Calculated properties

crystal, space group, functional, energy of formation [eV/atom], experimental value
MnV2O5, Cmcm, r2SCAN+U, -2.38, -
CaBi2O6, P-31m, HSE, -1.29, -
Cs2Na2As, R-3m, r2SCAN+rVV10, -0.37, -
MgB, Cmcm, r²SCAN, 0.00, -
SrBi2O6, P-31m, r²SCAN, -1.49, -
Cs4CaCl6, R-3c, r2SCAN+rVV10, -2.49, -
Ga2V4O9, P-3c1, r²SCAN, -2.43, -
Ba2Rh5Sn4, Fmmm, r²SCAN, -0.60, -
SmFe2B6, Immm, r²SCAN, -0.44, -
orthorhombic HoRhO3, -, r²SCAN, -2.48, -
SrAg4Al6, P-6m2, r²SCAN, -0.16, -
RbAg7Ta4Nb4O24, I4mm, HSE, -2.07, -
HfGeSe3, Pnma, r2SCAN+rVV10, -1.01, -
Sc2Ir5SiB2, P4/mbm, r²SCAN, -0.93, -
Ba2Ni2Ir, R-3m, r2SCAN+rVV10, -0.14, -
BaRh2In5, Immm, r²SCAN, -0.53, -
Ni3Ge4, C2/m, r²SCAN, -0.19, -
PbY5Te4, I4/m, r²SCAN, -1.43, -
SrMo3Te3, P63/m, r2SCAN+rVV10, -0.67, -
NdZnAsO, P4/nmm, r²SCAN, -2.01, -
FeNi12Ge3, Im-3m, r²SCAN, -0.19, -
CsNbN2, Fd-3m, r2SCAN+rVV10, -1.04, -
Hf3Ru4In, R-3m, r²SCAN, -0.71, -
Rh4SnSb3, Pm, r²SCAN, -0.55, -
Sr15Cu8CdO24, C2, r2SCAN+U, -2.29, -
Sb2Te3, R-3m, HSE06+D3, -0.13, "formation enthalpy = -58.9 kJ/mol (at 298 K, by electromotive force measurements)"
fct CoPt, -, r²SCAN, -0.14, -
Hf2Al4C5, R-3m, r²SCAN, -0.53, -
InTaO4, Cmcm, r²SCAN, -2.45, -
Cu16TaP15N32, I-4, r2SCANh, -0.33, -
LiAlTeSe, Pna21, HSE06+D3, -1.01, -
NdPO4, P6222, r²SCAN, -3.23, "NdPO4 (monazite, P21/c): formation enthalpy = -1965 kJ/mol (powder, 298.15 K, high temperature drop solution calorimetry)"